compound; space group; case; theory; remark; ω_max(Γ) [cm⁻¹]; observed
β-cristobalite SiO₂; I4̄2d; -; PBEsol; without LO-TO splitting; 1110; SiO2 (P42/mnm): highest zone-centre phonon = 966.2 cm⁻¹ (Raman)
tetragonal CSe₂; P4₂/mnm; pressurized to 1 GPa; HSE06+D3; without LO-TO splitting; 1311; -
Zr4N5; I4/m; -; PET-OMAD-S (machine-learned potential); without LO-TO splitting; 592; -
tetragonal UNi₅Al₂; I4/mmm; -; PBEsol; without LO-TO splitting; 386; -
InS; -; sheet; r²SCAN; without LO-TO splitting; 292; -
tetragonal Sr₂IrCoSi₂; P4̄m2; -; PBEsol; without LO-TO splitting; 419; -
hexagonal Y₃FeMg₅; P6̄2m; -; PBEsol; "not the ground state; without LO-TO splitting"; 259; -
hexagonal Nb₂PbC; P6₃/mmc; -; PET-OMAD-S (machine-learned potential); without LO-TO splitting; 625; -
trigonal BaSrIn₄O₈; P3̄1m; -; PBEsol; without LO-TO splitting; 772; -
rhombohedral TiSnTaS₆; R3; -; rVV10; without LO-TO splitting; 358; -
Hg5ZnS3Se3; P3m1; -; PET-OMat-S (machine-learned potential); without LO-TO splitting; 287; -
rhombohedral Ag₃Cu₂NiSb₂; R3m; -; SevenNet-l3i5 (machine-learned potential); without LO-TO splitting; 162; -